Q: What does DFT-PBEsol give for HfWSi₄ (space group Amm2)?
A: The formation enthalpy is -0.3 eV atom⁻¹.

Task: estimate the DFT (LDA) result for GaB₂N₂P (space group P3m1) (remark: doubtful: it includes the strain energy of another functional's geometry).
Answer: formation enthalpy -0.6 eV atom⁻¹

Task: estimate the DFT-PBEsol result for CoMnP (space group P-62m).
Answer: density of states within about 0.2 eV of the Fermi energy 0.599 states/eV per atom, spin polarization around the Fermi energy -20.87 % and largest single-site spin moment (m_max) 2.608 μB

Q: What does DFT-PBE give for alpha-aluminium trifluoride (at 2 GPa) (remark: doubtful)?
A: The directionally averaged hole effective mass (harmonic mean) is 5.263 m_0.

Task: estimate the DFT-PBEsol result for FeCo₂Ni (space group P4/mmm).
Answer: magnetic moment per atom 1.6 μB/atom

Q: What does DFT-PBEsol give for Pt₃Sb (space group I4/mmm) (+2.25% shear strain between [100] and [001])?
A: The theoretical E_g is 0.0 eV.

Experiment gives ZnS (P63mc) a volume of 19.81 Å³/atom (4-layer polytype, diffraction).
Task: estimate the Stillinger-Weber (force field) result for 4H-zinc monosulfide.
Answer: mean atomic volume 20 Å3/atom

Experiment gives CuGaO2 (R-3m) a volume of 11.32 Å³/atom (diffraction).
Q: What does rev-vdW-DF2 give for CuGaO₂ (copper(I) gallium oxide) (space group P4mm)?
A: The mean atomic volume is 13 Å3/atom.

Task: estimate the DFT (LDA) result for Ba₃HfZr₂O₉ (space group Cmmm) (on the lattice of Pb3HfZr2O9).
Answer: theoretical lowest direct band-gap energy E_dir 3.374 eV

Task: estimate the DFT-PBE result for ordered Sn₀.₁₂₅Si₀.₈₇₅ (space group Pmm2) (remark: without LO-TO splitting).
Answer: highest Γ-point phonon frequency 488 1/cm

Task: estimate the mBJ result for Sr3HfPb2O9 (space group Cmmm).
Answer: theoretical E_g 1.4 eV

Q: What does DFT-PBE give for Hf₂ZrBC₂ (space group P3m1) (+1% uniaxial strain along [0001])?
A: The mean transverse normal strain is -0.246 %.

Q: What does PET-OMat-S (machine-learned potential) give for ordered CdScIn₀.₅Ga₀.₅O₄ (space group C2/m) (-3% biaxial strain in the (010) plane)?
A: The E(ε) − E(0) is 17.68 meV/atom and the average in-plane stress (tensile positive) is -6.957 GPa.

Task: estimate the rev-vdW-DF2 result for rock-salt niobium(III) nitride (at 7.5 GPa) (remark: doubtful).
Answer: density of states within about 0.2 eV of the Fermi energy 0.443 states/eV per atom

Task: estimate the DFT-PBE result for Sr2HfTiO6 (space group P4/m).
Answer: conduction-band effective mass 0.67 m_0

Task: estimate the PET-MAD-S 1.6 (machine-learned potential) result for MgSiO₃ (magnesium metasilicate) (space group C2/m) (+4.5% biaxial strain in the (001) plane, other dimensions held).
Answer: E(ε) − E(0) 37.13 meV/atom and average in-plane stress (tensile positive) 11.79 GPa

Experimentally, unstrained TiO2 (P42/mnm) has a volume of 10.41 Å³/atom (diffraction).
Q: What does Buckingham (force field) give for TiO₂ (titanium(IV) oxide) (space group P3₁21) (+1% uniaxial strain along [0001])?
A: The mean atomic volume is 21 Å3/atom.

Task: estimate the DFT-PBE result for LiAg3I4 (space group C2/m).
Answer: directionally averaged hole effective mass (harmonic mean) 0.539 m_0, arithmetic mean of the Voigt and Reuss shear moduli 11.85 GPa and VRH-averaged elastic modulus E 31.52 GPa

Task: estimate the DFT (LDA) result for TiSi (space group Cmmm) (+2% biaxial strain in the (001) plane, other dimensions held).
Answer: density of states within about 0.2 eV of the Fermi energy 0.555 states/eV per atom, E(ε) − E(0) 10.71 meV/atom and average in-plane stress (tensile positive) 5.840 GPa

Task: estimate the DFT-r2SCAN result for TaFe₂ (space group P6₃/mmc).
Answer: magnetic moment per atom 1.4 μB/atom

Task: estimate the DFT-PBE result for Al₃As₂Sb (space group P3m1) (-4.5% biaxial strain in the (11-20) plane).
Answer: unit-cell edge length a 4.067 Å, length of lattice vector c 9.772 Å, D_calc 4.032 g/cm3, average nearest-neighbor distance 2.450 Å, minimum first-shell distance around Al 2.419 Å and maximum distance from Al to its first-shell neighbors 2.606 Å

Task: estimate the DFT (LDA) result for CoSb₆Te₂ (space group P-62m) (at 2 GPa).
Answer: volume strain ε_V -3.331 %

Q: What does GFN1-xTB (tight binding) give for Sn2PbSi5 (space group Cmm2)?
A: The lowest q = 0 optical phonon frequency ν_opt (minus sign if imaginary) is 37.15 1/cm.

Q: What does DFT-PBEsol give for AgMg₂GaSe₄ (space group Pmn2₁)?
A: The conduction-band effective mass is 0.14 m_0.

Q: What does PBE+D3(BJ) give for ordered SnS₀.₂₅Se₁.₅Te₀.₂₅ (space group Pm)?
A: The density of states within about 0.4 eV of the Fermi energy is 0.185 states/eV per atom.

Task: estimate the DFT-HSE06 result for half-Heusler ZrPdSn.
Answer: theoretical E_g 0.8 eV

Q: What does MS2 give for SnCdS₂ (space group P4mm) (on the lattice of SnMgS2)?
A: The density of states within about 0.2 eV of the Fermi energy is 0.061 states/eV per atom.

Q: What does DFT-PBEsol give for YScAlN₃ (space group Cm) (+2% uniaxial strain along [010]) (remark: doubtful)?
A: The conduction-band effective mass is 0.29 m_0.

Q: What does DFT-r2SCAN give for CaCoF₄ (space group C2/c)?
A: The theoretical gap between occupied and unoccupied bands at the sampled k-points (may overestimate the band gap, reported as 0 below 0.1 eV) is 2.16 eV.

Task: estimate the DFT-PBEsol result for 2H-Si₀.₅Ge₀.₅ (+1.2% biaxial strain in the (11-20) plane).
Answer: out-of-plane strain normal to (11-20) -0.516 %

Task: estimate the DFT-PBEsol result for CuBiC₂O₆ (space group R-3).
Answer: unit-cell edge length a 4.937 Å, length of lattice vector c 16.20 Å, D_calc 5.720 g/cm3 and average nearest-neighbor distance 1.497 Å

Task: estimate the PW91 result for Ti₂N₂O (space group Cmc2₁) (remark: doubtful: it includes the strain energy of another functional's geometry).
Answer: formation enthalpy -1.9 eV atom⁻¹